DFT results

trigonal Cs2KI3 (P-3m1) by HSE -> calculated band gap 4.81 eV
hexagonal BaIrO3 (P63mc) by GGA-PBEsol -> atomic volume 14.7 Å³ per atom [measured: BaIrO3 (Pm-3m): volume 13.79 Å³/atom (diffraction)]
Ni2CuAl4 (R3m) by r2SCAN+rVV10 -> formation enthalpy -0.18 eV atom⁻¹
Y4Sc3InN8 (R3m), neutral Cu interstitial, 48-atom cell, from the pure elements by HSE (remark: doubtful: it includes the strain energy of another functional's geometry) -> formation enthalpy 4.19 eV
Si2Te3 (P-31m), sheet, 3 layers by MS-PBEl -> average DOS within approximately ±0.2 eV of the Fermi level 0.340 states/eV per atom
Y3ZrO (Pm-3m), neutral Y interstitial, 40-atom cell, from the pure elements by SevenNet-0 (machine-learned potential) -> formation enthalpy 2.83 eV
tetragonal AuAgIn (110) surface (I4mm), 11.2 Å film by HISS -> average DOS within approximately ±0.2 eV of the Fermi level 0.198 states/eV per atom
tetragonal Mo4Al3 (I4/mmm) by r²SCAN -> average DOS within approximately ±0.4 eV of the Fermi level 0.495 states/eV per atom
tetragonal Sc2Ti2Sn2N (001) surface (I4/mmm), 14.7 Å film by HSE (remark: doubtful: it includes the strain energy of another functional's geometry) -> surface energy per unit area 0.74 J/m^2
monoclinic ordered PbSnSe0.5Te1.5 (100) surface (C2/m), 7.3 Å film by LDA (remark: doubtful: it includes the strain energy of another functional's geometry) -> surface energy per unit area 0.72 J/m^2
cubic MnTiF6 (Fm-3m) by GGA-PBEsol -> largest on-site spin moment 4.304 Bohr magnetons
Fe4IrAl5, (110) surface slab, about 8 Å thick, with Zn for the outermost Al by HSE -> magnetic moment 1.10 μB per atom